DFT results

* ilmenite-type manganese metagermanate: HSE calculated widest gap near the Fermi level 3.533 eV, calculated gap between filled and empty levels 3.533 eV, largest spin moment on one atom 4.568 μB; vs expt.: ordered moment 4.6 μB (for Mn, 4.2 K, time-of-flight neutron powder diffraction)
* (001)-oriented Pt4Ru surface (Immm, no. 71), 20.7 Å thick film: GGA-PBEsol calculated band gap 0.0 eV
* Bi2Sb2Se3Te3, sheet: GGA-PBE (remark: doubtful) electron affinity 4.5 eV
* (11-20)-oriented ordered Ta0.5Nb0.5C surface (R-3m, no. 166), 4.7 Å thick film: r²SCAN surface energy 3.5 J/m²
* rhombohedral Sb2Se3 (R-3m), I substituting for Se (6-fold site), 1 in 21: PBE+D3(BJ) lattice constant a 4.064 Å, lattice constant c 28.13 Å, mean distance from the doped site to its 6 nearest neighbours 3.196 Å, change in volume per atom 2.220 %
* BiInAg9Au (Amm2, no. 38): r²SCAN formation energy 0.0 eV per atom
* GST (Ge2Sb2Te5) (Cm, no. 8): r²SCAN (remark: doubtful: the k-mesh, or the interpolation on it, may be too coarse) lattice constant a 13.63 Å, lattice constant b 5.974 Å, lattice constant c 9.667 Å, density 5.894 g/cm³, mean distance to the nearest neighbour 2.823 Å, mean distance from Sb to its 6 nearest neighbours 3.104 Å; vs expt.: Ge2Sb2Te5 (phase not stated): density 6.15 g/cm³ (approximate)
* (100)-oriented MnCdS2 surface (Pmn21, no. 31), 4.1 Å thick film: GGA-PBEsol electron affinity 4.0 eV
* Al2AgCuSe4 (I-4, no. 82), neutral copper-site vacancy (V_Cu), 32-atom host supercell: PBE+D3(BJ) (remark: doubtful) net spin moment of the cell 0.002 μB, largest spin moment on one atom 0.000 μB
* (11-20)-oriented Tl3Cl2I surface (P-6m2, no. 187), 9.2 Å thick film: DFT-LDA (remark: doubtful: it includes the strain energy of another functional's geometry) surface energy 0.2 J/m²
* w-BN (P63mc), neutral B vacancy, under +1.5% of biaxial strain in the (0001) plane, 48-atom cell: WC net spin moment of the cell 3 μB, largest spin moment on one atom 0.534 μB
* ordered Sn0.2Si0.8C (P3m1, no. 156): HSE06@PBE calculated widest gap near the Fermi level 1.686 eV, calculated gap between filled and empty levels 1.686 eV
* cubic niobium-tin, substitutional arsenic on the tin site (As_Sn), substitution level 1/8: r²SCAN density of states within about 0.4 eV of the Fermi level 1.034 states/eV per atom
* ThPd2Si2 (I4/mmm): GGA-PBEsol density of states within about 0.4 eV of the Fermi level 0.486 states/eV per atom
* CsCl (Pm-3m): PET-MAD-S 1.6 (machine-learned potential) volume 35 Å³ per atom; vs expt.: volume 34.84 Å³/atom (diffraction)
* (10-10)-oriented Zr3CN2 surface (P-3m1, no. 164), 5.6 Å thick film: GGA-PBEsol surface energy 3.0 J/m²
* (11-20)-oriented AlBN2 surface (P3m1, no. 156), 8.6 Å thick film: GGA-PBE ionization energy 5.1 eV
* In5P2Sb3 (Imm2): PET-MAD-S 1.6 (machine-learned potential) bulk modulus 50 GPa
* (111)-oriented In3La surface (Pm-3m, no. 221), 11.1 Å thick film: vdW-DF-C09 density of states within about 0.2 eV of the Fermi level 0.618 states/eV per atom
* Bi2Te3-type In2Te3 (R-3m), sheet, 3 layers: PBE+D3(BJ) density of states within about 0.2 eV of the Fermi level 0.322 states/eV per atom
* KNaLi2Te2 (Pmma): GGA-PBEsol volume 27 Å³ per atom
* ordered Hf0.5Ti0.5S2 (Pc, no. 7): PET-OMat-S (machine-learned potential) formation energy -1.3 eV per atom
* rutile VO2 (P42/mnm), (100) surface, 6.8 Å film: GGA-PBEsol work function 5.7 eV; vs expt.: VO2 (P21/c): work function 4.81 eV
* Al2B3N4P (Cm), neutral N vacancy (next to 2 B), 30-atom cell: GGA-PBE (remark: doubtful) net spin moment of the cell 0.458 μB, largest spin moment on one atom 0.019 μB